Calculated properties

HISS predicts that MgCu2(10-10) surface (P63/mmc, No. 194) (film 8.5 angstroms in thickness) has an electron work function of 3.6 eV.
SCAN+rVV10 gives ZrInSb2(010) surface (Amm2, No. 38) (film 7.9 angstroms in thickness) an electron work function of 4.5 eV.
SCAN+rVV10 gives Sc3P(010) surface (Pnma, No. 62) (film 12.4 angstroms in thickness) an electron work function of 3.3 eV.
LDA predicts that La2ScGe2(100) surface (P4/mbm, No. 127) (film 14.9 angstroms in thickness) has an electron work function of 2.7 eV.
PBEsol gives CoNiGe2(010) surface (Pmn21, No. 31) (film 10.6 angstroms in thickness) an electron work function of 4.7 eV.
PBEsol gives a (11-20)-oriented slab of TiAuAl (about 11 Å thick, with gallium in place of the outermost aluminum) an electron work function of 4.7 eV.
PBEsol predicts that Sr2Pt2Sn(010) surface (C2/c, No. 15) (film 8.9 angstroms in thickness) has an electron work function of 3.2 eV.
LDA gives the (110) surface of MnAl4 (I4/m) (13.2 Å film) an electron work function of 4.3 eV.
HSE06 predicts that hcp Co(0001) surface (P63/mmc, No. 194) (film 17.9 angstroms in thickness) (remark: doubtful: the cells may be in different spin or electronic states, so their differences needn't come from the stated change) has an electron work function of 4.7 eV. In the lab, it shows a work function of 5.1 eV (hcp, (0001) face, 300 K, photoemission).
mBEEF gives NbCu2(11-20) surface (P6/mmm, No. 191) (film 6.4 angstroms in thickness) an electron work function of 4.7 eV.
HSE06 predicts that AgSn(110) surface (I4/m, No. 87) (film 22.5 angstroms in thickness) has an electron work function of 4.2 eV.
r2SCAN gives a (101)-oriented slab of Mg5PdAg4 (~13 Å thick ({510} of the parent cubic lattice)) an electron work function of 3.7 eV.
PBEsol predicts that MgYSn2(100) surface (I4/mmm, No. 139) (film 4.5 angstroms in thickness) has an electron work function of 3.3 eV.
HSE06 gives a (10-10) film of Sc2FeCo3 (about 8 Å thick (on the ordered crystal's own axes), with Zr for the outermost Sc) (remark: doubtful) an electron work function of 3.7 eV.
LDA predicts that Mg8In3(100) surface (C2/m, No. 12) (film 4.8 angstroms in thickness) has an electron work function of 3.8 eV.
r2SCAN predicts that a (10-10)-oriented slab of Mg6MnGa2 (~14 Å thick, indexed on the ordered crystal's axes, outermost Ga replaced by Sn) has an electron work function of 4.0 eV.
HSE06 predicts that the (101) surface of Zr5RuCo4 (P4/mmm) (9.3 Å film) has an electron work function of 3.9 eV.
PBEsol predicts that Sc2AsTe(11-20) surface (P63/mmc, No. 194) (film 9.8 angstroms in thickness) has an electron work function of 3.8 eV.
r2SCAN+SOC gives Ir2AuZn3(110) surface (P4/mmm, No. 123) (film 4.4 angstroms in thickness) an electron work function of 4.8 eV.
PBEsol gives Mn5Si(110) surface (P4/mmm, No. 123) (film 5.8 angstroms in thickness) (remark: doubtful) an electron work function of 4.8 eV.
r2SCAN gives a (101)-oriented slab of Mg3Zr4 (~9 Å slab cut parallel to {771} of the cubic parent structure, with Cd occupying the outermost Mg sites) an electron work function of 3.4 eV.
PBEsol predicts that a (110)-oriented slab of TaAu2Cu (about 8 Å thick, with palladium in place of the outermost gold) has an electron work function of 4.5 eV.
r2SCAN+SOC predicts that Pt8In(100) surface (I4/mmm, No. 139) (film 12.6 angstroms in thickness) has an electron work function of 5.2 eV.
WC gives Pd2AsTe(11-20) surface (P-6m2, No. 187) (film 4.0 angstroms in thickness) an electron work function of 4.6 eV.